Computed values

compound & symmetry & system & method & volume [Å³/atom] & expt. \\
\hline
LiCrSi₂O₆ & C2/c & alternating spin-up and spin-down (001) planes & r2SCAN & 10 & LiCrSi2O6 (C2/c): volume 10.15 Å³/atom (335 K, diffraction) \\
CaSbI & Fmmm & - & LDA & 31 & - \\
ordered Sn₀.₀₆₂₅Si₀.₄₃₇₅Ge₀.₅ & P-4m2 & at 4 GPa & LAK & 22 & - \\
ordered InAs₀.₂₅P₀.₂₅Sb₀.₅ & Pm & +1% uniaxial strain parallel to [100] & PBE & 32 & - \\
RbCdBr₃ & Pm-3m & - & SevenNet-0 (machine-learned potential) & 35 & - \\
CuInSe2 & Pmn21 & +2% biaxial strain in the (010) plane & SevenNet-l3i5 (machine-learned potential) & 26 & unstrained CuInSe2 (I-42d): volume 24.30 Å³/atom (293 K, diffraction) \\
BaPbNiO3 & Imm2 & at 2.5 GPa & PET-MAD-S 1.6 (machine-learned potential) & 15 & - \\
Ti2CrNiO6 & R3 & - & PBE+U & 10 & - \\